Computed values

| Compound | Space group | System | Method | Atomic volume [Å3/atom] | observed |
|---|---|---|---|---|---|
| Mo2InC | P63/mmc | - | PBEsol | 14.3 | - |
| NaPdSb | P63/mmc | - | PBEsol | 19.4 | - |
| niobium monoxide | #129 | - | LAK | 12.3 | NbO (Pm-3m): volume = 12.44 Å³/atom (diffraction) |
| Ti4GaC3 | P63/mmc | +2% biaxial strain in the (0001) plane | PET-OMAD-S (machine-learned potential) | 12.0 | - |
| Cu2Se5SnSr2 | #12 | - | r²SCAN | 23.8 | - |
| C14H16Cl2N2O6 | P-1 | -2.4% biaxial strain in the (100) plane | PET-MAD-S 1.6+D3(BJ) (machine-learned potential) | 9.3 | unstrained C14H16Cl2N2O6 (P-1): volume = 9.91 Å³/atom (180 K, diffraction) |
| O2TeYb2 | #164 | at 3 GPa | r²SCAN | 17.4 | - |
| hexagonal-diamond germanium | - | under biaxial strain of +4.5% in the (11-20) plane | Tersoff (force field) | 24.2 | unstrained Ge (Fd-3m): volume = 22.63 Å³/atom (diffraction) |
| Ag3RhSc4 | #123 | - | MS-B86bl | 19.2 | - |
| Ga3Pt4Y2Zn | #115 | -2.4% uniaxial deformation along [110] | PBEsol | 17.7 | - |
| Mg2SSn2Te3 | #99 | - | LAK | 29.9 | - |
| AuPd3 | Cmmm | at 3 GPa | OFR2 | 15.0 | - |